Computed values

(11-20) Na3Cl2Br surface (P-6m2), 6.0 Å film / PBE+D3(BJ) / calculated smallest direct gap 3.993 eV
Si4GeC3 (P-43m), Ge_Si^× defect, 32-atom cell, from the pure elements / BLYP (remark: doubtful: it includes the strain energy of another functional's geometry) / formation energy 1.14 eV
SrIn2P2 (P6_3/mmc), Ba_Sr defect, 1 in 6 / MACE-MPA-0 (machine-learned potential) / substitution energy 0.22 eV
(11-20) Si3CGe2 surface (P3m1), 3.6 Å film / GGA-PBE (remark: doubtful: it includes the strain energy of another functional's geometry) / surface energy 0.44 J/m2
MgHgS2 (R3m), neutral Hg vacancy, 28-atom cell, from the pure elements / GGA-PBE / formation energy 2.75 eV
Ti5Al2C3 (R-3m), B_C defect (site 1 of 2), 16.7% B / DFT-LDA / density of states within about 0.4 eV of the Fermi level 0.448 states/eV per atom
LiErO2 (I41/amd) / SevenNet-l3i5+D3(BJ) (machine-learned potential) / volume 12.2 Å³/atom [lab value: volume = 12.53 Å³/atom (diffraction)]
Cd3ZnS4 (P1), Li_i^× defect, 32-atom cell / DFT-LDA / calculated widest gap near the Fermi level 1.051 eV / calculated gap between filled and empty levels 0.000 eV
(001) PdAu2 surface (Cmcm), 8.2 Å film / EAM (force field) / surface energy 1.21 J/m2
Ag4BrCl3 (Pm-3m) / GGA-PBE / density 5.630 g/cm³ / mean distance to the nearest neighbour 2.835 Å / lattice constant a 5.669 Å / mean distance from Cl to its 6 nearest neighbours 2.835 Å / mean distance from Br to its 6 nearest neighbours 2.835 Å
SnSi2Ge3 (P3m1), (11-20) surface, 6.1 Å film, hydrogen-capped / DFT-LDA / electron affinity 3.36 eV
(110) rock-salt YN surface, 8.6 Å film / HSE06 hybrid DFT / ionization potential 3.03 eV
InB2PAs2 (P3m1), Si_B defect (next to 4 As), 1 in 8 / GGA-PBEsol / substitution energy 0.50 eV
(110) zinc-blende SnC surface, 3.6 Å film, hydrogen-capped / HSE06@PBE / calculated smallest direct gap 4.152 eV
InGa3N4 (P3m1), Pb_Ga defect (site 1 of 3), 1 in 12 / GGA-PBEsol / substitution energy 3.61 eV
ZrTiO4 (C2/m) / PET-OMAD-S (machine-learned potential) / volume 13.2 Å³/atom